{"compound": "ScIr3B", "space_group": "Pm-3m", "method": "r2SCAN", "density [g/cm3]": 15.05, "formation energy ΔEcp relative to the most competing phases [meV atom⁻¹]": 92, "cohesive energy [eV atom⁻¹]": 7.02, "density of states at the Fermi level [per eV per atom]": 0.42}
{"compound": "Li₁₂AgPa₃Se₁₆ (lithium silver protactinium selenide)", "space_group": "C2", "method": "r2SCAN", "enthalpy of formation [eV atom⁻¹]": -1.29}
{"compound": "BiSb (bismuth antimonide)", "space_group": "R3m", "method": "r2SCAN+D4", "magnetic moment per atom [μB per atom]": 0.00}
{"compound": "LiGaSe2", "space_group": "Pna21", "system": "(110) surface", "method": "r2SCAN", "surface energy per unit area [J m-2]": 0.46}
{"compound": "intermetallic Ba₃Zn₄(010) surface", "space_group": "Cmcm", "method": "r2SCAN", "remark": "on (010), C next to Ba, H to Ba and Zn", "CH₄ dissociation barrier starting from the gas-phase molecule at the r2SCAN level [eV]": 1.129, "r²SCAN co-adsorption energy of adjacent CH₄ fragments [eV]": 0.16, "r²SCAN transition state energy for dissociative chemisorption of CH₄ [eV]": 1.13}
{"compound": "CeRhGe₃ (cerium rhodium germanide)", "space_group": "I4mm", "system": "(100) slab", "method": "r2SCAN", "surface energy per unit area [J m-2]": 1.04}
{"compound": "Y₂Fe₂Ga₂C (yttrium iron gallium carbide)", "space_group": "C2/m", "method": "r2SCAN, for its lowest face", "surface energy [J m-2]": 1.26, "Φ [eV]": 3.47}
{"compound": "Hg₂AgBS₄", "space_group": "Pmn2₁", "system": "Be_B", "method": "the study of a defect (r2SCAN, against HSE06's band edges)", "defect formation energy (DFE) with EF at the center of the band gap, under defect-favoring growth conditions [eV]": 0.55, "mid-gap defect formation energy minimised over sites and allowed chemical potentials [eV]": 0.55}
{"compound": "SrCaGe (strontium calcium germanide)", "space_group": "Pnma", "method": "G0W0@r2SCAN", "computed Eg^G₀W₀ [eV]": 1.00}
{"compound": "olivine-type Mg₂SiS₄", "method": "r2SCAN", "magnetic moment per atom [μB per atom]": 0.00}
{"compound": "Zn₄Te₂SeS", "space_group": "I-42m", "method": "HSE06+D3", "computed smallest direct gap [eV]": 2.02, "density [g/cm3]": 5.44}
{"compound": "intermetallic MgCo₇Pd₂₄", "space_group": "Pm-3m", "method": "r2SCAN", "volume [Å³/atom]": 14.3}
{"compound": "intermetallic MnNi₄Zn₃", "space_group": "P4/mmm", "method": "r2SCAN", "bulk modulus B0 [GPa]": 164}
{"compound": "Ti₃SnO₈ (titanium tin oxide)", "space_group": "Cmmm", "method": "r2SCAN+rVV10", "volume [Å³/atom]": 10.8}
{"compound": "HgIn2Te", "space_group": "R-3m", "system": "(10-14) surface", "method": "r2SCAN+rVV10", "workfunction [eV]": 4.16}
{"compound": "LiMgAlF₆ (lithium magnesium aluminum fluoride)", "space_group": "P321", "system": "gap: HSE06, wavelength: 589, thickness: 500", "method": "r2SCAN with independent particles and HSE06's gap, at 589 nm", "refractive index at 589 nm (for photon energies below the direct gap)": 1.38, "birefringence Δn at 589 nm for a photon energy below the direct gap": 0.006}
{"compound": "intermetallic Ag₅In₃", "space_group": "C2/c", "method": "r2SCAN", "magnetic moment per atom [μB per atom]": 0.00}
{"compound": "Ca₃PbTe₄ (calcium lead telluride)", "space_group": "Cmmm", "method": "r2SCAN+rVV10", "volume [Å³/atom]": 32.9}
{"compound": "lisitsynite (KSi₂BO₆)", "method": "r2SCAN", "computed smallest direct gap [eV]": 6.23}
{"compound": "Al₂ZnSiN₄", "space_group": "I-42m", "method": "r2SCAN", "volume [Å³/atom]": 10.3}
{"compound": "Na₂LiNi₃O₆ (sodium lithium nickel oxide)", "space_group": "P-1", "method": "r2SCAN+U+rVV10", "volume [Å³/atom]": 9.3}
{"compound": "YNi2", "space_group": "Fd-3m", "system": "(100) surface, no spin", "method": "r2SCAN", "workfunction [eV]": 3.23}
{"compound": "wurtzite ZnTe", "method": "the study of doping limits (r2SCAN, against HSE06's band edges)", "n-type doping limit below the CBM [eV]": 0.41, "p-type dopability limit above the valence band edge [eV]": -0.70}
{"compound": "Tb3GeSe2", "space_group": "Immm", "method": "r2SCAN", "enthalpy of formation [eV atom⁻¹]": -1.84}
{"compound": "MnCo3B4", "space_group": "Pm", "system": "(012) surface", "method": "RPBE", "adsorption energy of atomic hydrogen at the GGA-RPBE level [eV]": -0.354, "RPBE adsorption energy of CO [eV]": -1.31, "RPBE adsorption energy of H relative to that of CO [eV]": 0.96}
{"compound": "4Hb-TaS2", "space_group": "P63/mmc", "experiment": "TaS2 (β, hexagonal): density = 7.05 g/cm³", "method": "r2SCAN+rVV10", "density [g/cm3]": 7.01, "formation energy ΔEcp relative to the most competing phases [meV atom⁻¹]": -8, "density of states at the Fermi level [per eV per atom]": 0.41}
{"compound": "Sn₅BF₁₃", "space_group": "P2₁/c", "experiment": "volume = 16.84 Å³/atom (diffraction)", "method": "r2SCAN+rVV10", "volume [Å³/atom]": 16.1}
{"compound": "Hf₅Sr₂₄SiO₃₆", "space_group": "P-3", "method": "r2SCAN", "density [g/cm3]": 5.88, "formation energy ΔEcp relative to the most competing phases [meV atom⁻¹]": 94, "cohesive energy [eV atom⁻¹]": 5.93}
{"compound": "BaW2O6", "space_group": "Cmcm", "system": "(110) surface", "method": "r2SCAN", "surface energy per unit area [J m-2]": 1.05}
{"compound": "Ag₃InGa₂Se₆ (silver indium gallium selenide)", "space_group": "I-4", "method": "r2SCAN+rVV10", "density [g/cm3]": 5.71, "formation energy ΔEcp relative to the most competing phases [meV atom⁻¹]": 1, "cohesive energy [eV atom⁻¹]": 3.38}
{"compound": "B2 AlCo", "space_group": "Pm-3m", "method": "r2SCAN", "largest atomic magnetic moment [μB]": 0.59, "saturation magnetic polarisation Js [T]": 0.00, "absolute value of the spin polarization at EF [%]": 0.00, "E(lowest non-FM order) − E(FM) [meV per magnetic atom]": -21}
{"compound": "monoclinic SiAs", "space_group": "C2/m", "method": "optB86b-vdW", "magnetic moment per atom [μB per atom]": 0.00}